DFT-r2SCAN run on Mg₃S₂Te (space group Pnma, no. 62) finished: volume = 27 Å³ per atom
DFT-r2SCAN run on VN (space group I41md) finished: volume = 8 Å³ per atom [experimental value: VN (Fm-3m): volume 8.77 Å³/atom (diffraction)]
DFT-r2SCAN run on elpasolite CoF₆K₂Na finished: volume = 13 Å³ per atom
BEEF-vdW run on HMnO₃Sb (space group Cc, no. 9) finished: volume = 15 Å³ per atom
DFT-r2SCAN run on hexagonal C40 Si₂Ti finished: volume = 14 Å³ per atom [experimental value: Si2Ti (Fddd): volume 14.14 Å³/atom (diffraction)]
r²SCAN+U run on Cs2RbMnO4 (space group P21/m) finished: volume = 22 Å³ per atom
r²SCAN+rVV10 run on CsSiTe₃ (space group Cc, no. 9) finished: volume = 38 Å³ per atom
DFT-r2SCAN run on ZnZrN2 (space group Pna21) finished: volume = 14 Å³ per atom
DFT-r2SCAN run on BaZnSi (space group I41md) finished: volume = 27 Å³ per atom [experimental value: BaZnSi (P63/mmc): volume 26.90 Å³/atom (diffraction)]
DFT-r2SCAN run on Al₄Na₃Si₂ (space group Imm2, no. 44), no spin finished: volume = 21 Å³ per atom
DFT-r2SCAN run on Li2HgO2 (space group I4/mmm) finished: volume = 14 Å³ per atom
DFT-PBE run on CuNSSi (space group Pca2₁, no. 29) finished: volume = 14 Å³ per atom
B3LYP run on ZnSc2S4 (space group Fd-3m) finished: volume = 21 Å³ per atom
r²SCAN+rVV10 run on RbCdAuSe2 (space group Cmme) finished: volume = 29 Å³ per atom
r²SCAN+U run on Ag3NiF6 (space group P21/c) finished: volume = 13 Å³ per atom
DFT-r2SCAN run on CeF₆Pd (space group Fm3̄m, no. 225) finished: volume = 20 Å³ per atom
r²SCAN+rVV10 run on KNbO₈V₂ (space group Pnma, no. 62) finished: volume = 13 Å³ per atom
DFT-r2SCAN run on InIr₂Th₂ (space group P4/mbm, no. 127) finished: volume = 23 Å³ per atom
DFT-r2SCAN run on Li₂Pd (space group Fm3̄m, no. 225) finished: volume = 18 Å³ per atom [experimental value: Li2Pd (P6/mmm): volume 14.09 Å³/atom (diffraction)]
r²SCAN+rVV10 run on BaBiLi (space group P6₃/mmc, no. 194) finished: volume = 33 Å³ per atom
r²SCAN+rVV10 run on Br₅Tl₃Zn (space group Pnma, no. 62) finished: volume = 32 Å³ per atom
DFT-PBEsol run on BaBeSi₂Te₆ (space group P1, no. 1) finished: volume = 30 Å³ per atom
DFT-r2SCAN run on SrZn (space group Cmcm) finished: volume = 31 Å³ per atom
DFT-r2SCAN run on PtCuAl (space group P4/nmm) finished: volume = 14 Å³ per atom